Pt5AlTe2 [I4/mmm], spin-orbit: if heavy by the Boltzmann equation for a metal (r2SCAN, scaled by Ziman's formula, with PBEsol's spin-orbit correction) => phonon-limited resistivity at 77 K by Ziman's formula in r2SCAN, with any correction for spin-orbit coupling 15.51 μΩ cm
Sr3V2MoO9 [P4/mmm] by r2SCAN meta-GGA => volume 11.8 Å³/atom
Co2Ti10N5I3 [P-4m2] by r2SCAN meta-GGA => volume 17.7 Å³/atom
GeO [P212121] by HSE06 hybrid DFT => computed band gap 1.64 eV
CrNbO4 [I41md], gap: HSE06, wavelength: 193, thickness: 500 by r2SCAN+U with independent particles and HSE06's gap => absorption coefficient at 193 nm 85.18 per μm, limiting solar efficiency of a film 500 nm thick 0.3 %, electronic permittivity by independent particles 5.35, Abbe number 20.2
Sb2Se3 [P-3m1] by r2SCAN+rVV10 => volume 27.7 Å³/atom; vs observed: Sb2Se3 (Pnma): volume = 26.92 Å³/atom (diffraction)
Sc2AlSi2 [P4/mbm], spin-orbit: if heavy by r2SCAN meta-GGA => phonon-limited resistivity at 300 K along the best direction in r2SCAN, with any correction for spin-orbit coupling 24.06 μΩ cm, ratio of the highest to the lowest resistivity by direction in r2SCAN, with any correction for spin-orbit coupling 1.20, phonon-limited resistivity at 77 K by Ziman's formula in r2SCAN, with any correction for spin-orbit coupling 2.39 μΩ cm, rise of the phonon-limited resistivity with temperature at 300 K in r2SCAN, with any correction for spin-orbit coupling 0.408 % per K, Drude lifetime of the electrons at 300 K in r2SCAN, with any correction for spin-orbit coupling 16.3 fs, plasma energy in r2SCAN, with any correction for spin-orbit coupling 3.33 eV
Lu4Pt3P4 [P-43m] by r2SCAN+rVV10 => computed band gap 0.25 eV